Ba2InSbSe5 in #4, substitutional Al on the In site, 25% Al doping | TASK | computed maximum gap around the Fermi energy: 1.601 eV | computed occupied-unoccupied gap: 1.601 eV [experimental value: undoped Ba2InSbSe5 (Cmc21): band gap 1.92 eV (powder)]
Sn3Pt2S8Se2 in #156 | r²SCANh+SOC | computed maximum gap around the Fermi energy: 1.080 eV | computed occupied-unoccupied gap: 1.080 eV
SrRu2O6 in #162, substitutional C on the O site, 16.7% C doping | HSE06 | computed maximum gap around the Fermi energy: 0.466 eV [experimental value: undoped SrRu2O6 (P-31m): band gap 0.4 eV (single crystal, 10 K, Ru L3 RIXS)]
LaZnPO in R-3m, Mg substituting for Zn, 1 in 8 | PBEsol | computed maximum gap around the Fermi energy: 1.276 eV | computed occupied-unoccupied gap: 1.276 eV [experimental value: undoped LaZnPO (P4/nmm): band gap 1.5 eV (approximate)]
orthorhombic barium titanium oxide | HSE06 | computed maximum gap around the Fermi energy: 3.836 eV | computed occupied-unoccupied gap: 3.836 eV [experimental value: BaTiO3 (P4mm): band gap 3.2 eV]
Ca6PtO8 in #225, neutral O self-interstitial, supercell of 30 atoms | HSE03 | computed maximum gap around the Fermi energy: 3.099 eV | computed occupied-unoccupied gap: 3.099 eV
ZnMoO4 (zinc molybdenum oxide) in #12, neutral Kr interstitial, supercell of 24 atoms | r2SCAN | computed maximum gap around the Fermi energy: 3.474 eV | computed occupied-unoccupied gap: 3.474 eV [experimental value: undoped ZnMoO4 (wolframite, P2/c): band gap 3.22 eV]
TlTaF6 in #148, substitutional Zn on the Tl site, 1 of 4 replaced | PBEsol | computed maximum gap around the Fermi energy: 2.843 eV | computed occupied-unoccupied gap: 0.627 eV
In2S3 (indium sulphide), two-dimensional (2D) nanosheet | HSE12 | computed maximum gap around the Fermi energy: 3.134 eV | computed occupied-unoccupied gap: 3.134 eV
α-SrSiO3 in C2/c, Br substituting for O (site 4 of 5), 1 in 18 | HSE06 | computed maximum gap around the Fermi energy: 3.322 eV | computed occupied-unoccupied gap: 1.937 eV | M_tot per cell: 1 μ_B | maximum spin magnetic moment on a single atom: 0.124 μ_B
tetragonal yttrium orthoniobate, substitutional Sb on the Y site, 1 of 8 replaced | HSE06 (remark: doubtful: the cell's symmetry or starting geometry may have kept it from a lower structure) | computed maximum gap around the Fermi energy: 4.194 eV | computed occupied-unoccupied gap: 4.194 eV [experimental value: undoped YNbO4 (C2/c): optical gap 4.3 eV (luminescence excitation spectrum)]
In4Al3N7 in I-4m2 | HSE06 | computed maximum gap around the Fermi energy: 1.859 eV | computed occupied-unoccupied gap: 1.859 eV
MgAg2SiS4 in #121, substitutional Ga on the Si site, 1 of 4 replaced | MS-PBEl | computed maximum gap around the Fermi energy: 1.918 eV | computed occupied-unoccupied gap: 0.000 eV
MgCdZn2Se4 in #156, neutral Cd-on-Mg antisite, supercell of 32 atoms | DD-r²SCANH | computed maximum gap around the Fermi energy: 2.568 eV | computed occupied-unoccupied gap: 2.568 eV
zircon-type lutetium vanadate in #141, substitutional In on the Lu site, 1 of 6 replaced | DD-r²SCANH | computed maximum gap around the Fermi energy: 5.487 eV | computed occupied-unoccupied gap: 5.487 eV [experimental value: undoped LuVO4 (I41/amd): band gap 3.87 eV (luminescence excitation spectra)]
CdSnGe2O7 in #74 | r²SCANh | computed maximum gap around the Fermi energy: 2.353 eV | computed occupied-unoccupied gap: 2.353 eV